tetragonal Rh2AuIn (space group P4/mmm, #123) / PET-OMAD-S (machine-learned potential) / elastic stiffness constant C44: 114.4 GPa / polycrystalline Poisson's ratio ν (Hill average): 0.372
tetragonal Ag2Cu7 (space group I4/mmm, #139) / MEAM (force field) (remark: doubtful: it relaxed to a cell whose proportions differ from the given one's by over 8%) / elastic stiffness constant C44: 75.19 GPa / polycrystalline Poisson's ratio ν (Hill average): 0.331 / isotropic aggregate V_P: 4.648 km/s / polycrystalline transverse sound velocity: 2.335 km/s / θ_D from elastic constants: 332.2 K
rhombohedral Ta2Co3Au2 (space group R-3m, #166) / MACE-MPA-0 (machine-learned potential) / elastic stiffness constant C44: 50.87 GPa / polycrystalline Poisson's ratio ν (Hill average): 0.346 / isotropic aggregate V_P: 3.998 km/s / polycrystalline transverse sound velocity: 1.940 km/s / θ_D from elastic constants: 261.8 K
tetragonal BaIr2GaSn (space group P4/nmm, #129) / MACE-MPA-0 (machine-learned potential) / elastic stiffness constant C44: 38.32 GPa / polycrystalline Poisson's ratio ν (Hill average): 0.360 / isotropic aggregate V_P: 3.503 km/s / polycrystalline transverse sound velocity: 1.640 km/s / θ_D from elastic constants: 195.3 K
tetragonal Hf5NbIn2 (space group I4/mmm, #139) / PET-OMAD-S (machine-learned potential) / elastic stiffness constant C44: 62.49 GPa / polycrystalline Poisson's ratio ν (Hill average): 0.336
cubic MgHfCuZn (space group F-43m, #216) / PBEsol / elastic stiffness constant C44: 77.78 GPa / polycrystalline Poisson's ratio ν (Hill average): 0.279 / isotropic aggregate V_P: 4.570 km/s / polycrystalline transverse sound velocity: 2.531 km/s / θ_D from elastic constants: 332.8 K
chalcopyrite silver thioaluminate / MACE-MPA-0 (machine-learned potential) / elastic stiffness constant C44: 25.40 GPa / polycrystalline Poisson's ratio ν (Hill average): 0.360 / isotropic aggregate V_P: 4.686 km/s / polycrystalline transverse sound velocity: 2.189 km/s / θ_D from elastic constants: 262.8 K
hexagonal NaGaSi (space group P63/mmc, #194) / SevenNet-0 (machine-learned potential) / elastic stiffness constant C44: 7.65 GPa / polycrystalline Poisson's ratio ν (Hill average): 0.298 / isotropic aggregate V_P: 4.177 km/s / polycrystalline transverse sound velocity: 2.242 km/s / θ_D from elastic constants: 260.4 K
tetragonal YCo2Ga2 (space group P4/nmm, #129) / MACE-MPA-0 (machine-learned potential) / elastic stiffness constant C44: 28.52 GPa / polycrystalline Poisson's ratio ν (Hill average): 0.374 / isotropic aggregate V_P: 4.432 km/s / polycrystalline transverse sound velocity: 1.990 km/s / θ_D from elastic constants: 264.4 K
Ca4Ag2AuBi (space group R-3m) / PET-OMat-S (machine-learned potential) / elastic stiffness constant C44: 19.05 GPa / max. Γ phonon freq. (computed cell): 182.0 cm-1 / polycrystalline Poisson's ratio ν (Hill average): 0.288 / isotropic aggregate V_P: 3.175 km/s / polycrystalline transverse sound velocity: 1.733 km/s / θ_D from elastic constants: 192.5 K
rhombohedral LaNi2Ga (space group R-3m, #166) / SevenNet-l3i5 (machine-learned potential) / elastic stiffness constant C44: 21.81 GPa / polycrystalline Poisson's ratio ν (Hill average): 0.353 / isotropic aggregate V_P: 4.243 km/s / polycrystalline transverse sound velocity: 2.021 km/s / θ_D from elastic constants: 256.5 K
tetragonal Rh4NiZnIn2 (space group P4/mmm, #123) / PET-OMat-S (machine-learned potential) / elastic stiffness constant C44: 88.13 GPa / polycrystalline Poisson's ratio ν (Hill average): 0.343
YNi2Cu (space group R-3m) / PET-OMat-S (machine-learned potential) / elastic stiffness constant C44: 23.17 GPa / polycrystalline Poisson's ratio ν (Hill average): 0.332 / isotropic aggregate V_P: 4.560 km/s / polycrystalline transverse sound velocity: 2.285 km/s / θ_D from elastic constants: 302.2 K
tetragonal TiW8 (space group I4/mmm, #139) / EAM (force field) / elastic stiffness constant C44: 149.6 GPa / polycrystalline Poisson's ratio ν (Hill average): 0.280 / isotropic aggregate V_P: 5.144 km/s / polycrystalline transverse sound velocity: 2.842 km/s / θ_D from elastic constants: 374.1 K
tetragonal CsNa2TaSe4 (space group I-42m, #121) / MACE-MPA-0 (machine-learned potential) / elastic stiffness constant C44: 8.09 GPa / max. Γ phonon freq. (computed cell): 266.4 cm-1 / polycrystalline Poisson's ratio ν (Hill average): 0.318 / isotropic aggregate V_P: 2.675 km/s / polycrystalline transverse sound velocity: 1.383 km/s / θ_D from elastic constants: 141.6 K
tetragonal CsHBr2 (space group I4/mcm, #140) / r2SCAN / elastic stiffness constant C44: 4.79 GPa / polycrystalline Poisson's ratio ν (Hill average): 0.307 / isotropic aggregate V_P: 2.251 km/s / polycrystalline transverse sound velocity: 1.188 km/s / θ_D from elastic constants: 120.9 K
tetragonal MnFe2Co3 (space group P4/mmm, #123) / MACE-MPA-0 (machine-learned potential) / elastic stiffness constant C44: 138.8 GPa / polycrystalline Poisson's ratio ν (Hill average): 0.286 / isotropic aggregate V_P: 6.469 km/s / polycrystalline transverse sound velocity: 3.544 km/s / θ_D from elastic constants: 517.5 K
hexagonal BaIrGa2 (space group P63/mmc, #194) / SevenNet-l3i5 (machine-learned potential) / elastic stiffness constant C44: 18.56 GPa / polycrystalline Poisson's ratio ν (Hill average): 0.361 / isotropic aggregate V_P: 3.725 km/s / polycrystalline transverse sound velocity: 1.736 km/s / θ_D from elastic constants: 201.8 K
rhombohedral CdZn4SeTe4 (space group R3m, #160) / PET-OMat-S+D3(BJ) (machine-learned potential) / elastic stiffness constant C44: 14.99 GPa / polycrystalline Poisson's ratio ν (Hill average): 0.331 / isotropic aggregate V_P: 3.543 km/s / polycrystalline transverse sound velocity: 1.780 km/s / θ_D from elastic constants: 195.1 K
trigonal Ta3W2Mo (space group P3m1, #156) / PET-OMat-S (machine-learned potential) / elastic stiffness constant C44: 70.02 GPa / polycrystalline Poisson's ratio ν (Hill average): 0.372 / isotropic aggregate V_P: 4.414 km/s / polycrystalline transverse sound velocity: 1.995 km/s / θ_D from elastic constants: 260.5 K
rhombohedral SrCaZrPbO6 (space group R3, #146) / vdW-DF2 / elastic stiffness constant C44: 51.99 GPa / max. Γ phonon freq. (computed cell): 624.4 cm-1 / polycrystalline Poisson's ratio ν (Hill average): 0.286 / isotropic aggregate V_P: 5.572 km/s / polycrystalline transverse sound velocity: 3.051 km/s / θ_D from elastic constants: 408.6 K
Sc4In3N7 (space group R3) / MACE-MPA-0+D3(BJ) (machine-learned potential) / elastic stiffness constant C44: 113.5 GPa / polycrystalline Poisson's ratio ν (Hill average): 0.239
NaO (space group P-6m2) / MACE-MPA-0+D3(BJ) (machine-learned potential) / elastic stiffness constant C44: 16.31 GPa / polycrystalline Poisson's ratio ν (Hill average): 0.304 / isotropic aggregate V_P: 5.839 km/s / polycrystalline transverse sound velocity: 3.096 km/s / θ_D from elastic constants: 435.5 K
tetragonal LaNi4Ge2 (space group I4/mcm, #140) / MACE-MPA-0 (machine-learned potential) / elastic stiffness constant C44: 34.17 GPa / polycrystalline Poisson's ratio ν (Hill average): 0.368 / isotropic aggregate V_P: 4.603 km/s / polycrystalline transverse sound velocity: 2.104 km/s / θ_D from elastic constants: 285.7 K
tetragonal ScCoNiGe2 (space group I-4m2, #119) / PET-OMat-S (machine-learned potential) / elastic stiffness constant C44: 58.11 GPa / polycrystalline Poisson's ratio ν (Hill average): 0.335 / isotropic aggregate V_P: 5.250 km/s / polycrystalline transverse sound velocity: 2.615 km/s / θ_D from elastic constants: 354.4 K
trigonal Hg2ZnSTe2 (space group P3m1, #156) / PBEsol / elastic stiffness constant C44: 13.89 GPa / polycrystalline Poisson's ratio ν (Hill average): 0.351 / isotropic aggregate V_P: 3.141 km/s / polycrystalline transverse sound velocity: 1.504 km/s / θ_D from elastic constants: 163.8 K
La2CoAlO6 (space group R-3) / MACE-MPA-0 (machine-learned potential) / elastic stiffness constant C44: 28.88 GPa / polycrystalline Poisson's ratio ν (Hill average): 0.396 / isotropic aggregate V_P: 5.232 km/s / polycrystalline transverse sound velocity: 2.172 km/s / θ_D from elastic constants: 323.0 K
Cu3VSTe3 (space group R3m) / PET-OMAD-S+D3(BJ) (machine-learned potential) / elastic stiffness constant C44: 17.32 GPa / max. Γ phonon freq. (computed cell): 406.4 cm-1 / polycrystalline Poisson's ratio ν (Hill average): 0.302 / isotropic aggregate V_P: 3.301 km/s / polycrystalline transverse sound velocity: 1.758 km/s / θ_D from elastic constants: 210.1 K
ilmenite-type magnesium titanium trioxide / r2SCAN / elastic stiffness constant C44: 88.15 GPa / polycrystalline Poisson's ratio ν (Hill average): 0.274 / isotropic aggregate V_P: 8.926 km/s / polycrystalline transverse sound velocity: 4.979 km/s / θ_D from elastic constants: 760.4 K; vs measured: longitudinal speed of sound = 8.38 km/s (ilmenite structure, polycrystal), transverse speed of sound = 4.49 km/s (ilmenite structure, polycrystal), Debye temperature = 687 K (from elastic constants, from the density and sound velocities measured by Liebermann)
SrNi2Si2N (space group I4/mmm) / PET-OMat-S (machine-learned potential) / elastic stiffness constant C44: 61.15 GPa / polycrystalline Poisson's ratio ν (Hill average): 0.305 / isotropic aggregate V_P: 6.163 km/s / polycrystalline transverse sound velocity: 3.263 km/s / θ_D from elastic constants: 443.3 K
rhombohedral LaBiPbSnO6 (space group R3, #146) / MACE-MPA-0 (machine-learned potential) / elastic stiffness constant C44: 29.57 GPa / max. Γ phonon freq. (computed cell): 512.0 cm-1 / polycrystalline Poisson's ratio ν (Hill average): 0.372 / isotropic aggregate V_P: 3.915 km/s / polycrystalline transverse sound velocity: 1.769 km/s / θ_D from elastic constants: 233.5 K
tetragonal MgScNi (space group P4/mmm, #123) / SevenNet-0 (machine-learned potential) (remark: doubtful: it relaxed to a cell whose proportions differ from the given one's by over 8%) / elastic stiffness constant C44: 32.87 GPa / polycrystalline Poisson's ratio ν (Hill average): 0.349 / isotropic aggregate V_P: 5.079 km/s / polycrystalline transverse sound velocity: 2.449 km/s / θ_D from elastic constants: 313.0 K